{"formula": "cubic Be4SeS3", "sg": "P-43m", "xc": "PET-OMAD-S (machine-learned potential)", "Hill-averaged shear modulus GH [GPa]": 59.59, "E_VRH [GPa]": 145.7, "Γ-point frequency of the computational cell's topmost phonon branch [cm⁻¹]": 642.4, "ΔE_mix vs. F-43m BeSe and F-43m BeS [meV/atom]": 12.22, "Voigt-Reuss-Hill Poisson ratio ν_VRH": 0.223, "longitudinal wave velocity of the polycrystalline aggregate [km s⁻¹]": 7.514}
{"formula": "rock-salt scandium monoselenide", "xc": "DFT-PBEsol", "volume [Å3/atom]": 19.6, "lab value": "volume = 20.09 Å³/atom (diffraction)"}
{"formula": "GaB3P4", "sg": "P-43m", "xc": "DFT-PBEsol", "bulk modulus B [GPa]": 139}
{"formula": "rock-salt barium sulfide", "case": "biaxially strained by -0.75% in the (111) plane", "xc": "DFT-PBEsol", "volume [Å3/atom]": 31.6, "lab value": "unstrained BaS (Fm-3m): volume = 32.58 Å³/atom (diffraction)"}
{"formula": "CdPbS2", "sg": "P-4m2", "xc": "rev-vdW-DF2", "computed Eg (direct) [eV]": 1.268}
{"formula": "tetragonal TaMo2", "sg": "I4/mmm", "xc": "DFT-PBEsol", "θD^el [K]": 397.0}
{"formula": "ScYGaN3", "sg": "P3m1", "xc": "PET-MAD-S 1.6 (machine-learned potential)", "lowest optical-branch frequency at the BZ center (negative for an imaginary mode) [cm⁻¹]": 90.24}
{"formula": "alpha-tin", "case": "[111] axis strained by +2%, remaining dimensions unchanged", "xc": "DFT-PBE", "density of states within about 0.2 eV of the Fermi energy [states/eV per atom]": 0.086, "total energy per atom referenced to zero strain [meV/atom]": 3.066, "uniaxial stress σ (positive in tension) [GPa]": 1.335}
{"formula": "zinc-blende BP", "sg": "F-43m", "case": "+0.5% uniaxial strain along [111]", "xc": "hybrid DFT (HSE06)", "computed Eg (direct) [eV]": 4.282, "lab value": "BP (F-43m): smallest direct gap = 4.25 eV (film, photo- and electroreflectance)"}
{"formula": "rock-salt lead sulfide", "xc": "DFT-PBEsol", "remark": "doubtful", "Gruneisen gamma at 300 K": 2.315, "lab value": "Grüneisen parameter = 1.94 (298 K, from measured expansion, compressibility, heat capacity)"}
{"formula": "trigonal Zn2SSe", "sg": "P3m1", "case": "biaxially strained by -1.5% in the (0001) plane", "xc": "HSE06@PBE", "computed energy gap [eV]": 2.64}
{"formula": "cubic Li4Zn3CdAs4", "sg": "P-43m", "xc": "PET-OMAD-S (machine-learned potential)", "volume [Å3/atom]": 17.7}
{"formula": "NaLi5S3", "sg": "Imm2", "xc": "WC", "remark": "doubtful: it includes the strain energy of another functional's geometry", "E_form [eV atom⁻¹]": -1.29}
{"formula": "orthorhombic boron nitride (BN)", "sg": "Fmm2", "case": "biaxially strained by -1% in the (010) plane", "xc": "rev-vdW-DF2", "lattice parameter a [Å]": 2.489, "unit-cell parameter b [Å]": 6.592, "c-axis length [Å]": 4.304, "crystal density [g cm⁻³]": 2.334, "average distance from each atom to its closest neighbor [Å]": 1.436, "minimum first-shell distance around N [Å]": 1.436, "lab value": "unstrained BN (zincblende, F-43m): density = 3.45 g/cm³ (experimental, not X-ray)"}
{"formula": "tetragonal Sn2GeSi", "sg": "P-4m2", "xc": "DFT-PBEsol", "lowest optical-branch frequency at the BZ center (negative for an imaginary mode) [cm⁻¹]": 55.52}
{"formula": "tetragonal osmium dioxide (OsO2)", "sg": "P42/mnm", "xc": "DFT-PBEsol", "remark": "doubtful", "average distance from each atom to its closest neighbor [Å]": 1.953}
{"formula": "monoclinic TiMo3", "sg": "P2/m", "case": "using the WMo3 cell parameters", "xc": "DFT-PBEsol", "density of states within about 0.2 eV of the Fermi energy [states/eV per atom]": 0.838, "average Fermi velocity [10⁵ m/s]": 4.381, "direction-averaged ωp [eV]": 6.475, "ρ × λ (directional average) [10⁻¹⁶ Ω m²]": 7.255}
{"formula": "tetragonal WMoC", "sg": "I-4m2", "xc": "SevenNet-l3i5 (machine-learned potential)", "C44 [GPa]": 63.19, "Voigt-Reuss-Hill Poisson ratio ν_VRH": 0.353, "longitudinal wave velocity of the polycrystalline aggregate [km s⁻¹]": 5.149, "S-wave velocity of the polycrystalline material [km s⁻¹]": 2.457, "θD^el [K]": 353.1}
{"formula": "wurtzite zinc sulfide", "xc": "DFT-PBEsol", "volume [Å3/atom]": 19.2, "lab value": "volume = 19.81 Å³/atom (diffraction)"}
{"formula": "matlockite-type BaFCl", "sg": "P4/nmm", "case": "at 6 GPa", "xc": "PET-OMAD-S (machine-learned potential)", "volume [Å3/atom]": 20.5, "lab value": "BaFCl (P4/nmm) at ambient pressure: volume = 23.56 Å³/atom (diffraction)"}
{"formula": "B1 calcium sulfide", "case": "biaxially strained by +0.8% in the (111) plane", "xc": "DFT-PBEsol", "remark": "without LO-TO splitting", "highest-frequency Γ mode without LO–TO splitting [cm⁻¹]": 227, "lab value": "unstrained CaS (Fm-3m): highest zone-centre phonon = 229 cm⁻¹ (single crystal, infrared reflection)"}
{"formula": "MgZnSe2", "sg": "R-3m", "case": "+3.38% shear strain between [11-20] and [0001]", "xc": "GLLB-SC", "remark": "doubtful", "electron band mass [mₑ]": 0.30}
{"formula": "γ-molybdenum monocarbide", "xc": "DFT (r2SCAN)", "in-plane ρλ product [10⁻¹⁶ Ω m²]": 16.18, "ρ0 × λ (∥ c) [10⁻¹⁶ Ω m²]": 20.14}
{"formula": "orthorhombic VTiSi4", "sg": "F222", "xc": "DFT (r2SCAN)", "remark": "without LO-TO splitting", "highest-frequency Γ mode without LO–TO splitting [cm⁻¹]": 471}
{"formula": "zinc-blende magnesium sulfide", "xc": "DFT-PBEsol", "Γ-point frequency of the computational cell's topmost phonon branch [cm⁻¹]": 340.9}
{"formula": "Ba2CuO2Cl", "sg": "R-3m", "case": "+0.5% uniaxial strain along [0001]", "xc": "DFT-PBEsol", "mean ε_trans [%]": -0.143}
{"formula": "zinc-blende cadmium sulfide", "sg": "F-43m", "case": "at 4 GPa", "xc": "Stillinger-Weber (force field)", "volume [Å3/atom]": 23.4, "lab value": "CdS (F-43m) at ambient pressure: volume = 24.81 Å³/atom (diffraction)"}
{"formula": "cubic chromium (Cr)", "sg": "Im-3m", "xc": "DFT-PBEsol", "volume [Å3/atom]": 11.1, "lab value": "volume = 11.99 Å³/atom (diffraction)"}
{"formula": "hexagonal zinc telluride", "sg": "P63mc", "xc": "DFT-PBEsol", "lattice parameter a [Å]": 4.280, "c-axis length [Å]": 7.046, "crystal density [g cm⁻³]": 5.732, "average distance from each atom to its closest neighbor [Å]": 2.627, "minimum first-shell distance around Te [Å]": 2.627, "longest Te bond length in the first coordination shell [Å]": 2.632, "lab value": "a = 4.27, c = 6.99 Å (diffraction); ZnTe (zincblende, F-43m): density = 5.636 g/cm³"}
{"formula": "orthorhombic Ru3SiO8", "sg": "Immm", "xc": "DFT-PBEsol", "average distance from Ru to its 6 nearest neighbors [Å]": 1.960}
{"formula": "2H-LiNbS2", "sg": "P63/mmc", "case": "uniaxial strain ε = -1% along [0001]", "xc": "hybrid DFT (HSE06)", "computed Eg (direct) [eV]": 2.184}
{"formula": "CuInTe2", "sg": "I-42d", "case": "at 1.5 GPa", "xc": "DFT-PBEsol", "C44 [GPa]": 28.68, "Voigt-Reuss-Hill Poisson ratio ν_VRH": 0.341, "longitudinal wave velocity of the polycrystalline aggregate [km s⁻¹]": 3.708, "S-wave velocity of the polycrystalline material [km s⁻¹]": 1.822, "θD^el [K]": 198.7, "lab value": "CuInTe2 (I-42d) at ambient pressure: longitudinal speed of sound = 3.516 km/s (polycrystal, 295 K, ultrasonic pulse-echo), transverse speed of sound = 1.853 km/s (polycrystal, 295 K, ultrasonic pulse-echo); CuInTe2 (chalcopyrite, I-42d) at ambient pressure: Debye temperature = 195 K; CuInTe2 (I-42d) at ambient pressure: Poisson's ratio = 0.313"}